Simulation summary

[SCAN+rVV10] HfPb3O8 (Immm): calculated band-gap energy = 0.34 eV
[rigid-ion Morse (force field)] LiScSn2O6 (R3), +1.2% [0001] uniaxial strain: atomic volume = 11.6 Å³/atom
[DFT-r2SCAN] Ag2GeSe2Te (Imm2) (remark: without LO-TO splitting): highest optical phonon frequency at Γ = 282 cm^-1
[DFT (LDA)] SrMgPdGe2 (I-4m2), shear strain of +3% between the [100] and [001] directions: density of electronic states g(E) within roughly 0.2 eV on either side of the Fermi level = 0.343 states/eV per atom
[DFT-HSE06] Ti2Ru3Bi2 (R3m), constrained to the Ti2Ru3Sb2 lattice: calculated band-gap energy = 1.00 eV
[DFT-r2SCAN] ScNbS4 (P2/c): electron band mass = 1.02 m0
[PET-OMat-S (machine-learned potential)] LaMnFeSi2 (I-4m2): formation energy from the elements = -0.58 eV/atom
[DFT-r2SCAN] Ga5AlN6 (Cmmm), biaxially strained by -2% in the (001) plane: lowest zone-centre optic mode frequency (negative when imaginary) = 133.4 cm^-1, ε∞ (isotropic average) = 6.636, polarization-averaged long-wavelength refractive index = 2.576
[DFT-PBEsol] chalcopyrite CuInS2 (I-42d), -1% biaxial strain in the (100) plane: atomic volume = 20.6 Å³/atom [measured: unstrained CuInS2 (I-42d): volume = 21.04 Å³/atom (diffraction)]
[DFT-r2SCAN] Pd2AuZn3 (P4/mmm), under 5 GPa: lattice parameter a = 2.922 angstrom, cell length c = 9.894 angstrom, crystal density = 11.91 g/cm^3, ⟨dNN⟩ = 2.626 angstrom, minimum distance from Au to its nearest neighbors = 2.716 angstrom, longest Au–neighbour distance in the first coordination sphere = 2.922 angstrom
[DFT-r2SCAN] BeSnSb2 (I-42d): lattice parameter a = 6.078 angstrom, cell length c = 12.20 angstrom, crystal density = 5.471 g/cm^3, ⟨dNN⟩ = 2.558 angstrom, average distance from Sn to its 4 nearest neighbors = 2.827 angstrom
[DFT-HSE06] ordered Mg0.25Zn0.25Hg0.5S (I-42m): formation energy from the elements = -0.75 eV/atom